Simulation summary

| Compound | Symmetry | System | Theory | Remark | Result | observed |
|---|---|---|---|---|---|---|
| AsSeI | No. 11 | - | rev-vdW-DF2 | - | effective mass of electrons 0.20 m0 | - |
| BaTiAs2O8 | P-3 | - | r²SCAN | doubtful | hole effective mass m$_h$* harmonically averaged over directions 1.920 m0 | - |
| Ca$_2$AgGaTe$_4$ | No. 121 | - | GGA-PBEsol | - | E$_{form}$ -0.72 eV atom⁻¹ | - |
| Heusler TiCo$_2$Al | - | - | GGA-PBEsol | - | volume 12.0 Å³/atom | - |
| Cu$_3$N | No. 221 | - | DFT-LDA | - | volume 13.0 Å³/atom | volume 13.87 Å³/atom (diffraction) |
| Al2WMo | P4mm | - | HSEsol | - | volume 15.0 Å³/atom | - |
| CdZn$_3$SeTe$_3$ | No. 160 | at a pressure of 2 GPa | r²SCAN | - | a-axis lattice constant 4.275 Å; c lattice constant 41.85 Å; crystal density 5.793 g/cm^3; average nearest-neighbor distance ⟨d$_{NN}$⟩ 2.568 Å; shortest Zn nearest-neighbour distance 2.427 Å; d$_{max}$ from Zn to its first coordination shell 2.618 Å | - |
| BaGeF$_6$ | No. 225 | - | HSE06+BSE | - | E$_B$ of the lowest-lying direct exciton 3.117 eV; lowest bright exciton energy 6.490 eV; index of refraction at 589 nm (excitons included) 1.417 | - |